Calculated properties

Q: What does HSE give for Co3Sn2S2 in R-3m (-0.5% biaxial strain in the (0001) plane)?
A: The largest spin moment on one atom is 0.512 μB.
When unstrained Co3Sn2S2 (rhombohedral shandite, R-3m) is measured, the ordered moment is 0.3 μB (for Co, earlier transport measurements as cited).

Task: estimate the GGA-PBE result for Hf6Mn16GeSi6 in R3m.
Answer: largest spin moment on one atom 2.000 μB

Task: estimate the PBE+U result for Gd$_3$In$_2$As$_4$ in Pnnm.
Answer: largest spin moment on one atom 6.910 μB

Task: estimate the PBE+U result for CoAl$_2$O$_4$ spinel (+3.6% biaxial (001) strain at constant perpendicular cell length).
Answer: largest spin moment on one atom 2.740 μB
Experiment gives unstrained CoAl2O4 (spinel, Fd-3m) an ordered moment of 2.4 μB (powder, for Co, 1.6 K, zero-field 59Co NMR with measured hyperfine coupling).

Q: What does GGA-PBE give for V$_{17}$Au$_3$Sn$_6$ in P31m?
A: The largest spin moment on one atom is 0.620 μB.

Task: estimate the HSE result for CrS$_2$ in Fd$\bar{3}$m (R$\bar{3}$m symmetry prior to optimization).
Answer: largest spin moment on one atom 2.929 μB

Q: What does DFT-LDA give for a 2D sheet of VPBr (ε$_{biax}$ = -1% in plane) (remark: doubtful: the smearing may have much effect on the result)?
A: The largest spin moment on one atom is 0.002 μB.

Task: estimate the r²SCAN result for PbMnCO$_4$ in Pnma.
Answer: largest spin moment on one atom 4.540 μB